Simulation summary

Within optB86b-vdW, cubic perovskite AlO3Y (space group No. 221) is found to have a hole mass (harmonic mean over directions) of 0.750 m_e.

HgMn6O12V (space group No. 2) was studied in PBE+U, where its lattice constant a equals 6.518 Å, its lattice constant b equals 6.532 Å and its lattice constant c equals 6.553 Å.

Within PET-OMAD-S+D3(BJ) (machine-learned potential), Cl8SnZr (space group No. 3) is found to have a bulk modulus of 13 GPa.

Measurements on unstrained O2Ti (P42/mnm) find a volume of 10.41 Å³/atom (diffraction). Within r2SCAN, O2Ti (space group No. 152) (+1% uniaxial strain along [11-20]) is found to have a volume of 20 Å³ per atom.

wurtzite MgO (space group No. 186) was studied in PW91, where its energy relative to the rocksalt structure equals 122.1 meV/atom.

Experiment gives AlN (P63mc) a volume of 10.43 Å³/atom (diffraction). AlN (space group No. 216) was studied in PBE, where its volume equals 11 Å³ per atom.

O4SiSn (space group No. 82) was studied in optB88-vdW, where its formation energy equals -2.0 eV per atom.

Ag2CuSn (space group No. 25) was studied in TPSS (remark: doubtful: it includes the strain energy of another functional's geometry), where its formation energy equals 0.0 eV per atom.

In the lab, Se (P3121) shows a volume of 26.10 Å³/atom (diffraction). Se (space group No. 152) was studied in PET-OMAD-S+D3(BJ) (machine-learned potential), where its volume equals 22 Å³ per atom.

As2Pd2Sr (space group No. 129) was studied in PBE, where its density of states within about 0.2 eV of the Fermi level equals 0.493 states/eV per atom.

Fe3Sn3V2 (space group No. 72) was studied in PBE, where its magnetic moment equals 0.8 μB per atom.

Within rVV10, Pb2Ti2Te5 (space group P-3m1) is found to have a density of states within about 0.2 eV of the Fermi level of 0.662 states/eV per atom.

AsBGaP (space group No. 160) was studied in r2SCAN, where its volume equals 17 Å³ per atom.

Measurements on CsMn2P2 (I4/mmm) find a volume of 23.87 Å³/atom (diffraction). CsMn2P2 (space group No. 139) was studied in r2SCAN (remark: doubtful: the run may have ended in a false, metastable or unconverged electronic or spin state), where its volume equals 21 Å³ per atom.

Within rev-vdW-DF2, Ge2SSe (space group No. 31) (-1.5% biaxial strain in the (010) plane) is found to have an electron effective mass of 0.28 electron masses.

As5Ga8P3 (space group No. 38) was studied in SCAN (remark: doubtful: it includes the strain energy of another functional's geometry), where its formation energy equals -0.4 eV per atom.

Within PBEsol, Al2In4P5Sb (space group No. 6) (-3% uniaxial strain along [001]) is found to have an electron effective mass of 0.10 electron masses.

Within rev-vdW-DF2, O3SnSr (space group No. 221) (at 20 GPa) is found to have a hole mass (harmonic mean over directions) of 0.962 m_e.

Sr3Ca3Au2ZnHg (space group Amm2) (+2.4% biaxial strain in the (001) plane) was studied in LDA (remark: doubtful), where its density of states within about 0.2 eV of the Fermi level equals 0.602 states/eV per atom.

In experiments on CaO (Fm-3m), the band gap is 6.9 eV (direct, optical). Within GW (G₀W₀@PBE), CaO is found to have a calculated band gap of 6.0 eV.

HLiO6Ta2 (space group No. 146) (at 1.5 GPa) was studied in PBEsol, where its volume equals 10 Å³ per atom.

Within PBE, Ag2SnCl6 (space group Fm-3m) is found to have an electron effective mass of 0.43 electron masses.

InSbSe4 (space group No. 65) was studied in MACE-MPA-0 (machine-learned potential), where its formation energy equals -0.1 eV per atom.

Within PBE, ScInS3 (space group Cm) is found to have an electron effective mass of 0.23 electron masses.

Bi2CdZr (space group No. 166) was studied in PBEsol, where its calculated band gap equals 0.0 eV.

Within LDA, rock-salt InAs (space group Fm-3m) (-0.8% uniaxial strain along [110]) is found to have a density of states within about 0.2 eV of the Fermi level of 0.560 states/eV per atom and a mean Fermi velocity of 8.536 10⁵ m/s.

Within PBE, rhombohedral B13C2 (-0.75% biaxial strain in the (10-10) plane) is found to have a volume of 7 Å³ per atom.

Within GFN1-xTB (tight binding), Al4P2AsSb (space group R3m) (remark: without LO-TO splitting) is found to have a highest zone-center phonon of 455 cm⁻¹.

Na2NbO6Ta (space group No. 146) (-1% biaxial strain in the (0001) plane) was studied in PBEsol, where its calculated band gap equals 2.7 eV.

FeO6Sr2V (space group No. 123) was studied in PBE+U, where its density of states within about 0.2 eV of the Fermi level equals 0.117 states/eV per atom, its spin polarisation near the Fermi level equals 100 % and its largest spin moment on one atom equals 3.995 μB.

Measurements on O4TeV (P21/c) find a = 5.099, b = 4.934, c = 12.672 Å (crystal structure determination, on the paper's own axes). Within PBE, alpha-O4TeV (+3% uniaxial strain along [100]) is found to have a lattice constant a of 5.276 Å, a lattice constant b of 4.981 Å, a lattice constant c of 12.72 Å, a density of 5.038 g/cm³, a mean distance to the nearest neighbour of 1.862 Å and a shortest distance from V to its first shell of neighbours of 1.713 Å.

An ultrathin sheet of NbS4W was studied in r2SCAN, where its work function equals 6.1 eV.